DFT results

PBE0@PBE predicts that a Li<sub>3</sub>Zn<sub>2</sub>SbO<sub>6</sub>(010) slab (space group C2/m) (9.2-Å-thick slab) has an EA of 2.71 eV.
MACE-MPA-0+D3(BJ) (machine-learned potential) gives ordered Hf<sub>0.5</sub>Ti<sub>0.5</sub>O<sub>2</sub> (space group P2/c) a formation energy from the elements of -3.48 eV/atom. In experiments on HfTiO4 (orthorhombic alpha-PbO2 type, disordered, Pbcn), the formation enthalpy is -2034 kJ/mol, or -3.513 eV/atom (powder, 298 K, oxide-melt solution calorimetry with tabulated oxide enthalpies).
GFN1-xTB (tight binding) predicts that HfSi<sub>2</sub>N<sub>4</sub> (space group I-42d) (remark: doubtful: it relaxed to a cell whose proportions differ from the given one's by over 8%) has an atomic volume of 11.6 Å^3/atom.
PET-MAD-S 1.6 (machine-learned potential) gives an ordered Cd<sub>0.75</sub>Zn<sub>0.25</sub>Se(11-20) slab (space group P3m1) (8.4-Å-thick slab) an E<sub>surf</sub> of 0.30 J m-2.